r2SCAN+D3(BJ) predicts that a two-dimensional structure of HfPt$_{3}$Se$_{8}$ (hafnium platinum selenide) (C2/m) (1 ML) has an enthalpy of formation of -0.59 eV per atom. HSE06 predicts that the Hf-Zr-Ag compound HfZr$_{2}$Ag (P4/mmm) (remark: doubtful: it includes the strain energy of another functional's geometry) has an enthalpy of formation of -0.06 eV per atom. LDA gives Sn$_{2}$GeSi$_{2}$ (C2/m) (remark: doubtful: it includes the strain energy of another functional's geometry) an enthalpy of formation of 0.10 eV per atom. r²SCAN gives Cd$_{2}$Hg$_{2}$ZnSe$_{5}$ (cadmium mercury zinc selenide) (I$\bar{4}$m2) an enthalpy of formation of -0.56 eV per atom. HSE06 gives lanthanum yttriate (P6/mmm) an enthalpy of formation of -3.38 eV per atom. HSE06 gives the Ni-Cu compound NiCu$_{4}$ (I4/m) (remark: doubtful: it includes the strain energy of another functional's geometry) an enthalpy of formation of 0.06 eV per atom. r2SCAN+rVV10+SOC predicts that Mo4S2TeSe5 (Pm) has an enthalpy of formation of -0.76 eV per atom. r²SCAN gives Pd4Cu3Sn2 (C2/m) an enthalpy of formation of -0.32 eV per atom. PET-OMat-S (machine-learned potential) predicts that Sn$_{3}$Pt$_{4}$GeSe$_{4}$ (P1) has an enthalpy of formation of -0.55 eV per atom. r²SCAN predicts that the Ti-Ta-Ru-Cu compound Ti$_{2}$Ta$_{2}$Ru$_{3}$Cu (R3m) has an enthalpy of formation of -0.44 eV per atom. r²SCAN predicts that the Ag-Cu compound Ag$_{5}$Cu$_{2}$ (I4/mmm) has an enthalpy of formation of 0.04 eV per atom. HSE06 predicts that Sr2LaFeO6 (Fm-3m) (remark: not the ground state) has an enthalpy of formation of -2.36 eV per atom. MS1 gives Ir$_{3}$S$_{2}$Te$_{4}$ (C2/m) (remark: doubtful: it includes the strain energy of another functional's geometry) an enthalpy of formation of -0.28 eV per atom. PBEsol predicts that In$_{3}$Al$_{2}$P$_{5}$ (indium aluminum phosphide) (C2) has an enthalpy of formation of -0.36 eV per atom. MACE-MPA-0 (machine-learned potential) gives Zr$_{4}$TiO$_{5}$ (zirconium titanium oxide) (C2/m) an enthalpy of formation of -2.54 eV per atom. PET-MAD-S 1.6+D3(BJ) (machine-learned potential) predicts that Re$_{2}$SSe$_{3}$ (P$\bar{1}$) has an enthalpy of formation of -0.55 eV per atom. HSE06 gives Cu$_{2}$SiO$_{3}$ (Cmc2$_{1}$) an enthalpy of formation of -1.59 eV per atom. PET-OMAD-S (machine-learned potential) predicts that the W-Ru-Pt compound W$_{5}$RuPt$_{4}$ (P4/mmm) has an enthalpy of formation of -0.17 eV per atom. MS-B86bl predicts that Hf3TiNi2Si4 (Amm2) has an enthalpy of formation of -0.74 eV per atom. PBEsol predicts that the Ba-Ca-Rh-In compound BaCa$_{3}$Rh$_{8}$In$_{4}$ (R$\bar{3}$m) has an enthalpy of formation of -0.26 eV per atom. In experiments on Ga7Te10 (R32), the formation enthalpy is -958 kJ/mol (relying on a tabulated enthalpy of Ga₂Te₃, at 298 K, by the electromotive force method). r²SCAN gives Ga$_{7}$Te$_{10}$ (gallium telluride) (R32) an enthalpy of formation of -0.41 eV per atom. PBEsol predicts that AgAuCu4Ga2Te8 (Imm2) has an enthalpy of formation of -0.11 eV per atom. MACE-MPA-0 (machine-learned potential) gives the Y-Cu-Au-Zn compound Y$_{8}$Cu$_{3}$Au$_{3}$Zn$_{2}$ (I4/mmm) an enthalpy of formation of -0.51 eV per atom. PBEsol predicts that Y$_{8}$As$_{3}$Te$_{4}$S (R$\bar{3}$m) has an enthalpy of formation of -1.62 eV per atom.